Simulation summary

HSE06+D3(BJ) run on triclinic C23H11F5O2S2 (P-1), P = 1 GPa finished: volume = 10.1 A^3/atom [measured: C23H11F5O2S2 (P-1) at ambient pressure: volume 11.21 Å³/atom (293 K, diffraction)]